Simulation summary

[r²SCAN+rVV10] HoAl₃Cl₁₂ (P3₁12): bulk modulus B = 9 GPa
[r2SCAN] zinc-blende CoO (F4̄3m): bulk modulus B = 147 GPa; vs experiment: CoO (Fm-3m): bulk modulus 190.5 GPa (powder, high-pressure X-ray diffraction)